Compound  Space group  System  Theory  Remark  Result  experiment
double perovskite Ba2CaIrO6  -  [001] axis strained uniaxially by +2.4%  DFT (PBE)  not the ground state; doubtful  near-Fermi-level density of states (DOS, window half-width ≈ 0.2 eV) 0.173 states/eV per atom; electron spin polarization in an energy window around EF 23.02 %; maximum atom-resolved spin moment 1.124 μB; E_strained − E_unstrained 4.457 meV per atom  -
LiTaO3  Cmcm  -  DFT (r2SCAN)  -  ΔE relative to R3c 204.3 meV per atom  -
CuZnO2  P3m1, No. 156  -  revPBE  -  frequency of the lowest Γ-point optical mode (negative values denote imaginary frequencies) 64.37 cm^-1  -
ZrTi2N3  P-3m1, No. 164  -  SCAN  -  near-Fermi-level density of states (DOS, window half-width ≈ 0.2 eV) 0.349 states/eV per atom  -
NaLiTa2O6  R3, No. 146  -  DFT (PBEsol)  -  elastic modulus C13 76.14 GPa; elastic modulus C33 241.2 GPa; elastic modulus C44 78.78 GPa; polycrystalline Poisson's ratio ν (Hill average) 0.224; vL (polycrystal) 5.675 km/s; transverse acoustic velocity vT in polycrystalline form 3.383 km/s  -
Ga3AlP4  P3m1, No. 156  -  DFT (PBEsol)  -  frequency of the lowest Γ-point optical mode (negative values denote imaginary frequencies) 62.23 cm^-1; one-third of the trace of the high-frequency dielectric tensor 9.912; static refractive index n(0) averaged over directions 3.148  -
PdNi3In2  P-6m2, No. 187  (0001) in-plane biaxial strain of -1.5%  PET-OMat-S (machine-learned potential)  -  E_strained − E_unstrained 6.089 meV per atom; mean in-plane stress (negative in compression) -4.048 GPa  -
Sr2GaTaO6  I4/m  -3% uniaxial strain along [001]  DFT (PBE)  -  E_strained − E_unstrained 7.458 meV per atom; longitudinal stress in uniaxial tension (+) or compression (−) -6.614 GPa  -
Cu3PAs  P-6m2, No. 187  -  PET-OMAD-S (machine-learned potential)  -  frequency of the lowest Γ-point optical mode (negative values denote imaginary frequencies) -119.3 cm^-1  -
Ga2SeS  -  freestanding sheet, biaxially strained in plane by +2%  PET-OMat-S (machine-learned potential)  -  frequency of the lowest Γ-point optical mode (negative values denote imaginary frequencies) 61.17 cm^-1  -
antifluorite magnesium plumbide  -  (001) in-plane biaxial strain of -1.5%  PET-OMat-S (machine-learned potential)  -  frequency of the lowest Γ-point optical mode (negative values denote imaginary frequencies) 166.8 cm^-1  -
Cr2BiBr2I  Pmm2  -  DFT (LDA)  -  near-Fermi-level density of states (DOS, window half-width ≈ 0.2 eV) 0.501 states/eV per atom; electron spin polarization in an energy window around EF 83.09 %; maximum atom-resolved spin moment 3.149 μB  -
CuAlCr4S8  F-43m  at 9 GPa  DFT (PBEsol)  -  magnetization M 0.85 μB/atom  -
hcp aluminum  -  -  vdW-DF  -  atomic volume 17.4 Å³ per atom  Al (Fm-3m): volume 16.41 Å³/atom (diffraction)
ZrSn3S8  R-3m, No. 166  -  MACE-MPA-0 (machine-learned potential)  -  elastic modulus C44 19.72 GPa; polycrystalline Poisson's ratio ν (Hill average) 0.247; vL (polycrystal) 4.073 km/s; transverse acoustic velocity vT in polycrystalline form 2.361 km/s; Debye temperature derived from elastic moduli 269.9 K  -
IrPtNi2Si4  Pm, No. 6  (100) in-plane biaxial strain of -1%  DFT (PBE)  -  longest center-to-vertex distance in the Ir coordination polyhedron 2.817 Å; strain along the (100) plane normal 0.976 %  -
orthorhombic tridymite (SiO2)  C2221  -1% uniaxial strain along [010]  DFT (PBE)  -  E_strained − E_unstrained 0.346 meV per atom; longitudinal stress in uniaxial tension (+) or compression (−) -0.697 GPa  -
NbRe  Cmmm  -  PET-OMat-S (machine-learned potential)  -  E_f -0.15 eV/atom  -
Y3Si2Br  P-3m1, No. 164  -  PET-OMAD-S (machine-learned potential)  -  frequency of the lowest Γ-point optical mode (negative values denote imaginary frequencies) 85.50 cm^-1  -
Ag6Cu6Sn3Sb  Pmm2, No. 25  -  DFT (PBEsol)  -  longest center-to-vertex distance in the Ag coordination polyhedron 3.071 Å  -
GeSi7  Pm, No. 6  shear strain of +4.5% between the [010] and [100] directions  Tersoff (force field)  -  frequency of the lowest Γ-point optical mode (negative values denote imaginary frequencies) 135.4 cm^-1  -
4H-silicon carbide  -  (0001) in-plane biaxial strain of -1.2%  GFN1-xTB (tight binding)  -  conduction-band effective mass 0.53 mₑ  unstrained SiC (4H, P63mc): electron mass 0.36 m_e (300 K)
In2GaNAs2  Cm, No. 8  -  PET-OMat-S (machine-learned potential)  -  bulk modulus B 68 GPa  -
hafnium titanate  I-4m2, No. 119  -  DFT (PBEsol)  without LO-TO splitting  top zone-centre optical mode 684 cm^-1  -
Ta4Co7Cu  C2/m, No. 12  (100) in-plane biaxial strain of -1%  AM05  -  atomic volume 12.1 Å³ per atom  -
GeSb2Se4  I-4m2, No. 119  P = 1.5 GPa  DFT (LDA)  -  atomic volume 24.4 Å³ per atom  -
MoS3  -  sheet, +1.5% uniaxial strain along a shortest lattice vector  DFT (PBE)  doubtful: the cells may differ in a second way, such as a distortion that only some of them made, so their differences needn't come from the stated change  valence band maximum below the vacuum level 6.48 eV  -
TaNb2VO10  P-4  -3.6% biaxial strain in the (001) plane  MACE-MPA-0 (machine-learned potential)  doubtful  E_strained − E_unstrained 12.09 meV per atom; mean in-plane stress (negative in compression) -3.288 GPa  -
LiPtF6  R-3, No. 148  (0001) in-plane biaxial strain of +1.5%, no out-of-plane cell relaxation  DFT (PBEsol)  -  near-Fermi-level density of states (DOS, window half-width ≈ 0.2 eV) 0.977 states/eV per atom; E_strained − E_unstrained -0.418 meV per atom; mean in-plane stress (negative in compression) 0.501 GPa  -
Sc3Al2N5  Immm, No. 71  (001) in-plane biaxial strain of +1%, no out-of-plane cell relaxation  PET-OMat-S (machine-learned potential)  -  E_strained − E_unstrained 3.343 meV per atom; mean in-plane stress (negative in compression) 5.048 GPa  -
TiTa2NbC4  P2/m, No. 10  (001) in-plane biaxial strain of +0.75%  DFT (PBE)  -  near-Fermi-level density of states (DOS, window half-width ≈ 0.2 eV) 0.348 states/eV per atom  -
LiMgIn2  F-43m, No. 216  P = 3 GPa  PET-OMAD-S (machine-learned potential)  -  atomic volume 20.4 Å³ per atom  -